DFT results

We ran PET-OMat-S (machine-learned potential) on cubic VFeSb (constrained to the NbFeSb lattice) and found that its longitudinal sound speed in the polycrystalline material is 4.678 km s⁻¹, its aggregate shear-wave velocity V_S is 2.448 km s⁻¹ and its Debye temperature derived from elastic moduli is 313.1 K.

We ran MACE-MPA-0 (machine-learned potential) on Cu2GaAlO4 (P-3m1) and found that its shear modulus (VRH average) is 64.23 GPa, its E_VRH is 168.8 GPa, its elastic stiffness constant C11 is 232.9 GPa, its elastic stiffness constant C12 is 79.47 GPa, its elastic stiffness constant C13 is 86.83 GPa and its elastic stiffness constant C33 is 445.0 GPa.

When TaCoCuAl (Pmm2) is calculated with PBEsol, the mean density of states in a window of roughly ±0.2 eV centred on E_F is 0.642 states/eV per atom and the mean carrier speed at the Fermi energy is 3.384 10⁵ m/s.

We ran PBE on Ag3 H4 Na1 (Pmmm) and found that its volume is 11 Å³ per atom.

When Zr3N4 (Fd-3m) is calculated with PBE, the crystal density is 5.692 g cm⁻³, the average nearest-neighbor distance ⟨d_NN⟩ is 2.141 Å, the lattice constant a is 9.164 Å and the first-shell ⟨d⟩ at the Zr site is 2.193 Å. Experiment gives Zr3N4 (cubic (c-Zr3N4), I-43d) a density of 7.15 g/cm³.

When Cu7 In4 Pd1 (P-3m1) (-1% [11-20] uniaxial strain) is calculated with PBEsol, the mean density of states in a window of roughly ±0.4 eV centred on E_F is 0.233 states/eV per atom, the strain energy is 0.024 meV atom⁻¹ and the σ (uniaxial, tension positive) is -0.152 GPa.

We ran PW91 on Ta1 W7 (P-4m2) (remark: doubtful) and found that its mean density of states in a window of roughly ±0.2 eV centred on E_F is 0.443 states/eV per atom.

When Al1 Ga1 N1 Sb1 (P3m1) is calculated with LDA (VWN) (remark: doubtful), the mean carrier speed at the Fermi energy is 4.228 10⁵ m/s.

We ran HSEsol on titanium orthosilicate (Cmmm) (+0.75% biaxial strain parallel to (001)) and found that its computed min. direct gap is 2.582 eV.

We ran r2SCAN+rVV10 on Mo4 Se3 Te5 (Pm) (at p = 4 GPa) (remark: doubtful: the average over energy may be far from the value at the Fermi level itself, and can even change the other way) and found that its mean density of states in a window of roughly ±0.4 eV centred on E_F is 0.295 states/eV per atom.

When GaAl3N4 (P-43m) (+5.4% shear strain between [001] and [110]) is calculated with PBEsol0, the computed band gap is 5.0 eV. Measurements on Al0.75Ga0.25N (alloy, wurtzite, P63mc) find a band gap of 5.25 eV (film, 300 K, deep-UV photoluminescence).

When Ge1 Hg1 N2 (P-6m2) (constrained to the HgSiN2 lattice) is calculated with vdW-DF, the mean carrier speed at the Fermi energy is 3.088 10⁵ m/s.

We ran PBEsol on AgZn2GaO4 (P2/m) and found that its electron effective mass is 0.41 m₀.

We ran r²SCAN on Ca2 O8 P2 Sr1 (R-3m) (+2.4% [0001] uniaxial strain) (remark: doubtful) and found that its m_h* (harmonic average over directions) is 2.007 m₀.

When PdFe (Pm-3m) is calculated with PET-OMat-S (machine-learned potential) (remark: not the ground state; without LO-TO splitting), the ω_max(Γ) is 179 1/cm.

We ran PBE on InGaN2 (R3m) (-1.2% biaxial strain in the (0001) plane) and found that its volume is 14 Å³ per atom.

We ran r²SCAN on gold and found that its crystal density is 18.61 g cm⁻³, its average nearest-neighbor distance ⟨d_NN⟩ is 2.918 Å, its lattice constant a is 4.127 Å and its mean bond length between the Au site and its 12 nearest neighbours is 2.918 Å. In the lab, it shows a density of 19.32 g/cm³ (ccp, 293 K) and a = 4.1 Å (fcc, 298 K).

When C (Fd-3m) (at 6 GPa) is calculated with HSE06@PBE, the computed min. direct gap is 6.967 eV. In the lab, C (diamond, Fd-3m) at ambient pressure shows a smallest direct gap of 7.02 eV (single crystal, 295 K, reflectance).

When CaSi6N8 (Imm2) is calculated with HSE06@PBE, the computed min. direct gap is 4.864 eV.

We ran PBEsol on As3 Cu1 Zn4 (P-6m2) and found that its volume is 18 Å³ per atom.

We ran MACE-MPA-0 (machine-learned potential) on Fe9 Ni1 Pd2 (P4/mmm) and found that its elastic stiffness constant C44 is 110.4 GPa, its Poisson's ratio ν_H in the Hill approximation is 0.350, its longitudinal sound speed in the polycrystalline material is 5.500 km s⁻¹, its aggregate shear-wave velocity V_S is 2.645 km s⁻¹ and its Debye temperature derived from elastic moduli is 380.5 K.

We ran WC on As1 Ga1 In1 P1 (R3m) (remark: doubtful: it includes the strain energy of another functional's geometry) and found that its formation energy per atom is -0.3 eV per atom.

When h-scandium nitride (starting prototype: wurtzite) is calculated with PBE, the lowest optical-branch frequency at the BZ center (negative for an imaginary mode) is 226.7 1/cm.

We ran PBE on Mg2 N5 P3 Si4 Zn2 (P1) (+2% [100] uniaxial strain) and found that its longest P–neighbour distance in the first coordination sphere is 2.404 Å and its mean transverse normal strain is -0.506 %.

When PdNiSi2 (Pmn21) (+1% biaxial strain in the (100) plane) is calculated with PBE, the computed band gap is 0.0 eV.

We ran revPBE on Ag3 Cd1 Ni1 Se4 (P-43m) (ferromagnetic order) and found that its magnetization M is 0.1 μ_B/atom.

We ran PBE on a two-dimensional (2D) nanosheet of Cd1 O6 Sn5 (remark: doubtful) and found that its ionisation energy is 4.8 eV.

We ran r²SCAN on Sc3AlN4 (C2/m) and found that its Debye temperature derived from elastic moduli is 916.8 K.

We ran r²SCAN on Ir1 Ni1 Si2 (Pmn21) and found that its mean density of states in a window of roughly ±0.2 eV centred on E_F is 0.156 states/eV per atom.

When Fe2 Mn1 Ni9 (P4/mmm) (+0.5% biaxial strain parallel to (001)) is calculated with PBEsol, the computed band gap is 0.0 eV.

We ran GFN1-xTB (tight binding) on Ge1 Si1 (R-3m) and found that its volume is 23 Å³ per atom.

We ran PBE on MnRh2Ge (Fm-3m) (on the lattice of MnCo2Ge) and found that its lowest optical-branch frequency at the BZ center (negative for an imaginary mode) is 219.6 1/cm.